compound & symmetry & system & method & remark & result & experiment \\
\hline
MgSr$_2$Ba & P4/mmm & - & MACE-MPA-0 (machine-learned potential) & - & shear modulus (VRH average) 9.28 GPa; VRH-averaged elastic modulus E 22.93 GPa; elastic stiffness c11 26.00 GPa; elastic stiffness c12 7.99 GPa; elastic stiffness c13 10.66 GPa; elastic stiffness c33 19.75 GPa & - \\
KNaMgZnP2 & Pmm2 & - & LDA & - & theoretical band gap 1.01 eV & - \\
LuAg$_3$Br$_6$ & R3 & - & PBEsol & without LO-TO splitting & highest Γ-point phonon frequency 171 cm^-1 & - \\
SnZrO$_4$ & I4$_1$/a & - & r2SCAN & - & mass per unit volume 6.615 g/cm³; mean nearest-neighbour distance 2.006 angstrom; cell parameter a 5.088 angstrom; cell parameter along the c axis 10.63 angstrom; average bond length from Zr to its 4 closest atoms 2.134 angstrom; average bond length from Sn to its 4 closest atoms 1.981 angstrom & - \\
2H-VSe2 & P63/mmc & - & r2SCAN+rVV10 & - & lowest zone-centre optic mode frequency (negative when imaginary) 23.19 cm^-1 & - \\
InCs$_2$Cl$_5$ & I4mm & - & r2SCAN+D4 & - & static dielectric constant 5.5 & - \\
Zr$_3$GeO$_8$ & P-43m & - & r2SCAN & - & E$_{form}$ -3.28 eV atom⁻¹ & - \\
Al$_2$PtBa & R3m & - & PET-OMat-S (machine-learned potential) & - & shear modulus (VRH average) 26.44 GPa; VRH-averaged elastic modulus E 68.31 GPa; elastic stiffness c11 133.4 GPa; elastic stiffness c12 45.62 GPa; elastic stiffness c13 21.12 GPa; elastic stiffness c33 76.52 GPa & - \\
As$_4$Se$_3$ & R-3m & +1.5% [1-100] uniaxial strain & BEEF-vdW & - & theoretical band gap 0.00 eV & - \\
Zr4Rh4Bi3Sb & P-43m & - & LDA & - & average electron effective mass 1.65 m0 & - \\
Cs$_4$H$_2$ClBr & P2/m & at 6 GPa & r2SCAN & without LO-TO splitting & highest Γ-point phonon frequency 852 cm^-1 & - \\
YN & P6$_3$/mmc & - & AM05 & - & volume per atom 16.8 A^3/atom & YN (Fm-3m): volume = 14.65 Å³/atom (diffraction) \\
As2OSeS & P1 & -2.4% equibiaxial strain in (010) & r2SCAN+D3(BJ) & - & longest As bond length in the first coordination shell 2.516 angstrom; strain along the (010) plane normal 0.884 % & - \\
B2 PdAl & Pm-3m & +2.25% shear strain between [110] and [001] & PBEsol & - & lowest zone-centre optic mode frequency (negative when imaginary) 223.2 cm^-1 & - \\
TiPtHg & P4/nmm & - & PBEsol & - & lowest zone-centre optic mode frequency (negative when imaginary) 49.05 cm^-1 & - \\
Li$_3$Te$_2$ & P-3m1 & - & PBEsol+D3(BJ) & - & electronic DOS in a window of about ±0.2 eV centered on the Fermi energy 0.486 states/eV per atom & - \\
BeNaAs & P-6m2 & - & r2SCAN & - & cell parameter a 3.802 angstrom; cell parameter along the c axis 4.558 angstrom; mass per unit volume 3.112 g/cm³; mean nearest-neighbour distance 2.518 angstrom & BeNaAs (Ni2In type, P63/mmc): density = 3.16 g/cm³ (directly measured density) \\
TaLuS$_4$ & C2/c & +1% [001] uniaxial strain & PET-MAD-S 1.6 (machine-learned potential) & - & E$_{strained}$ − E$_{unstrained}$ 0.846 meV/atom; uniaxial stress (+ tensile, − compressive) 1.290 GPa & - \\
Pb$_2$CdS$_3$ & Immm & - & r2SCAN & without LO-TO splitting & highest Γ-point phonon frequency 235 cm^-1 & - \\
Sn$_2$Pd$_2$Ba & C2/m & +2.4% [100] uniaxial strain & r2SCAN & - & cell parameter a 11.88 angstrom; lattice parameter b 4.714 angstrom; cell parameter along the c axis 4.913 angstrom; mass per unit volume 7.621 g/cm³; mean nearest-neighbour distance 2.822 angstrom; shortest center-to-vertex distance in the Pd coordination polyhedron 2.673 angstrom & - \\
AlWS$_4$ & C2/m & - & HSE06 & - & theoretical band gap 0.55 eV & - \\
Ti$_4$AsN$_2$S & P-6m2 & - & LDA & - & theoretical band gap 0.00 eV & - \\
SnCsCl$_2$Br & Cm & - & HSE06 & - & theoretical lowest direct bandgap 2.486 eV; directional harmonic mean hole mass ⟨1/m$_h$*⟩⁻¹ 0.321 m0; shear modulus (VRH average) 3.02 GPa; VRH-averaged elastic modulus E 7.68 GPa; Voigt-Reuss-Hill Poisson ratio ν$_{VRH}$ 0.272; polycrystalline longitudinal sound velocity 1.688 km s⁻¹ & SnCsCl2Br (alloy, Pm-3m): band gap = 2.42 eV (diffuse reflectance) \\
Os4Si3Ge & R3 & - & HSE06 & - & θ$_D$^el 375.4 K & - \\